First-principles data

Q: What does DFT-LDA give for orthorhombic Cd6STe5 [C222]?
A: The V/N is 31.8 Å3/atom.

Q: What does PET-OMat-S (machine-learned potential) give for monoclinic Cu2B2S3Se [C2] (+1% equibiaxial strain in (001))?
A: The V/N is 15.1 Å3/atom.

Q: What does DFT (r2SCAN) give for orthorhombic tellurium dioxide [Fdd2] (5 GPa)?
A: The V/N is 14.3 Å3/atom.
Experimentally, TeO2 (P41212) at ambient pressure has a volume of 14.70 Å³/atom (diffraction).

Task: estimate the DFT (r2SCAN) result for tetragonal AlB2N3 [P-4m2] (4.5 GPa).
Answer: V/N 7.2 Å3/atom

Q: What does BEEF-vdW give for CdPt2In [Pmm2]?
A: The V/N is 18.3 Å3/atom.

Task: estimate the hybrid DFT (HSE06) result for tetragonal ditungsten carbide [I4/mcm].
Answer: V/N 11.8 Å3/atom

Task: estimate the DFT (r2SCAN) result for rhombohedral CdPbF6 [R-3] (+3% equibiaxial strain in (0001)).
Answer: V/N 16.2 Å3/atom

Q: What does DFT (PBEsol) give for tetragonal Tl2YbCl4 [I4/mmm]?
A: The V/N is 30.9 Å3/atom.

Q: What does rVV10 give for tetragonal silver tungsten sulfide [I-42m] ([100] axis strained uniaxially by +1%)?
A: The V/N is 24.8 Å3/atom.

Task: estimate the DFT (r2SCAN) result for Ga3AlN4 [Cm].
Answer: V/N 11.8 Å3/atom

Q: What does DFT (r2SCAN) give for tetragonal SnGe2SiS8 [P-4]?
A: The V/N is 24.9 Å3/atom.

Task: estimate the AM05 result for La3SnO [Pm-3m] (-1.6% biaxial strain in the (001) plane).
Answer: V/N 24.3 Å3/atom

Task: estimate the PBEsol0 result for orthorhombic InGa2Al2N5 [Imm2].
Answer: V/N 11.4 Å3/atom

Q: What does MS-B86bl give for orthorhombic InGa2AlSb4 [Amm2] (-3% equibiaxial strain in (100))?
A: The V/N is 29.8 Å3/atom.

Task: estimate the DFT (PBEsol) result for Mg3Sc4Ru [P4/mmm].
Answer: V/N 21.2 Å3/atom

Q: What does GFN1-xTB (tight binding) give for diamond cubic tin (+1.5% equibiaxial strain in (001))?
A: The V/N is 34.8 Å3/atom.
When unstrained Sn (Fd-3m) is measured, the volume is 34.19 Å³/atom (diffraction).

Q: What does DFT (PBEsol) give for tetragonal TiCoAgCu [P4mm] (2 GPa)?
A: The V/N is 13.3 Å3/atom.

Task: estimate the DFT-LDA result for cubic MnPd2Pb [Fm-3m].
Answer: V/N 16.3 Å3/atom

Q: What does PET-OMat-S (machine-learned potential) give for orthorhombic HfTa2CN2 [Immm]?
A: The V/N is 11.3 Å3/atom.

Task: estimate the hybrid DFT (HSE06) result for orthorhombic Au2Ag3 [Immm].
Answer: V/N 17.6 Å3/atom

Q: What does DFT (r2SCAN) give for orthorhombic Cd2PbZnSTe3 [Amm2]?
A: The V/N is 30.4 Å3/atom.

Q: What does PBE0 give for trigonal RbCsZn2As2 [P-3m1]?
A: The V/N is 30.0 Å3/atom.

Q: What does SevenNet-l3i5 (machine-learned potential) give for trigonal Ti5MoAl2C4 [P3m1]?
A: The V/N is 12.8 Å3/atom.

Q: What does SevenNet-l3i5 (machine-learned potential) give for orthorhombic Ti2ZnN [Cmcm]?
A: The V/N is 12.8 Å3/atom.